formula; space group; system; method; remark; result; measured
Au2AgPdIn2; C2; -; HSE06 hybrid DFT; -; average volume per atom 18 Å³/atom; -
Sr2BiF2; I4/mmm; -; SevenNet-0 (machine-learned potential); -; frequency of the lowest Γ-point optical mode (negative values denote imaginary frequencies) 57.01 1/cm; -
ZrSiO4; P63mc; -; HSE06 hybrid DFT; -; formation energy per atom -3.1 eV/atom; ZrSiO4 (zircon, I41/amd): formation enthalpy = -2033.4 kJ/mol
Hf3Mo2Pd; P4/mmm; on the lattice of Nb3Mo2Pd; HSE06 hybrid DFT; -; calculated band gap 0.0 eV; -
CuBSSe; I212121; -; PET-MAD-S 1.6 (machine-learned potential); -; average volume per atom 15 Å³/atom; -
InGaSSe; R3m; -; rev-vdW-DF2; -; average volume per atom 26 Å³/atom; -
CoNiAgIr; Pmm2; +1% strain along [010], no Poisson relaxation; DFT (PBEsol); without LO-TO splitting; ω_max(Γ) 249 1/cm; -
CaBi2SO3; Cm; -; r2SCAN meta-GGA; -; formation energy per atom -1.6 eV/atom; -
TlInCd2F4Cl2; I4mm; -; DFT-LDA; -; calculated band gap 1.1 eV; -
Ca2AuBi; Fm-3m; biaxially strained by -2.25% in the (001) plane; DFT-LDA; -; average volume per atom 24 Å³/atom; -
LuCu4Ga; Cmmm; -; DFT (PBEsol); -; resistivity ρ at 300 K 10 μΩ-cm; -
Sn7C3; Imm2; -; PET-OMat-S (machine-learned potential); without LO-TO splitting; ω_max(Γ) 601 1/cm; -
Rb2K2BeAsP; R3m; -1% [11-20] uniaxial strain; r2SCAN meta-GGA; -; "unit-cell edge length c 26.55 angstrom; mass density 2.447 g/cm³; mean distance to the closest neighbouring atom 2.831 angstrom; shortest P–neighbor distance in the first coordination shell 1.979 angstrom; longest P–neighbour distance in the first coordination sphere 1.979 angstrom; mean transverse strain ε_trans 0.246 %"; -
Y2Ir2Cu; Immm; -1.5% [010] uniaxial strain; r2SCAN meta-GGA; -; average volume per atom 19 Å³/atom; -
LaScP; I4/mmm; -; r2SCAN-L; doubtful: the cell isn't fully relaxed; formation energy per atom -1.1 eV/atom; -
PtNiAl2; Cm; -; PBEsol+DMFT; -; "largest paramagnetic-state d-shell local moment at long times 0.035 Bohr magnetons; largest instantaneous d-shell moment m_inst 0.946 Bohr magnetons; effective mass enhancement 1.080"; -
GeIBr2; C2/m; at 4 gigapascals; r2SCAN+rVV10; -; average volume per atom 30 Å³/atom; -
RbKNaTiOF5; Imm2; -; AM05; doubtful: the cell and its end members may not have kept one structure; energy relative to the composition-weighted average of K2NaTiOF5 and Rb2NaTiOF5 in their I4mm forms 1.299 meV per atom; -
Y3Lu3Ru4In2; I4/mmm; -; HSE06 hybrid DFT; -; average volume per atom 21 Å³/atom; -
Mg4IrPdIn2; P-6m2; -; DFT (PBEsol); -; "elastic stiffness c33 124.5 GPa; elastic stiffness c44 23.31 GPa; νH 0.345; longitudinal wave velocity of the polycrystalline aggregate 4.277 km/s; shear sound speed (polycrystalline) 2.080 km/s; elastic Debye temperature θD 259.4 K"; -
InGaP2O8; C2; -; PBE0; -; calculated band gap 6.4 eV; -
LaAlSn; P-6m2; -; AM05+SOC; doubtful; ⟨vF⟩ 3.898 10⁵ m/s; -
Mg4As2O; I4/mmm; -; r2SCAN meta-GGA; -; conduction-band effective mass 0.29 mₑ; -
ordered Mg0.875Cd0.125O; Pmmm; constrained to the Mg7ZnO8 lattice; DD-r2SCANH; -; calculated band gap 6.7 eV; -
InN; F-43m; biaxially strained by -1.6% in the (001) plane; AM05; without LO-TO splitting; ω_max(Γ) 456 1/cm; InN (F-43m): highest zone-centre phonon = 457 cm⁻¹ (film, Raman scattering)
Ba5P4; Cmce; biaxially strained by +3% in the (001) plane; AM05; -; calculated band gap 0.9 eV; -
TaMo2Mn; Immm; -; DFT (PBEsol); without LO-TO splitting; ω_max(Γ) 260 1/cm; -
AuAgCl6; R-3; -1% biaxial strain in the (0001) plane; DFT-LDA; -; average volume per atom 21 Å³/atom; -
Ba2Sc2Si2O; I4/mmm; -; r2SCAN meta-GGA; -; frequency of the lowest Γ-point optical mode (negative values denote imaginary frequencies) 76.37 1/cm; -
Ti2NiB2; P4/mbm; -; DFT (PBEsol); -; average volume per atom 10 Å³/atom; -
4H-ZnS; P63mc; under +6.75% shear between [1-100] and [11-20]; r2SCAN meta-GGA; without LO-TO splitting; ω_max(Γ) 341 1/cm; unstrained ZnS (F-43m): highest zone-centre phonon = 277 cm⁻¹ (Raman scattering at room temperature)
HfS3; P21/m; -1.5% [010] uniaxial strain; HSE06+D3(BJ); -; calculated minimum direct band gap 1.910 eV; HfS3 (monoclinic ZrSe3-type, P21/m): smallest direct gap = 2.3 eV (nanostructure, UV-vis-NIR absorption)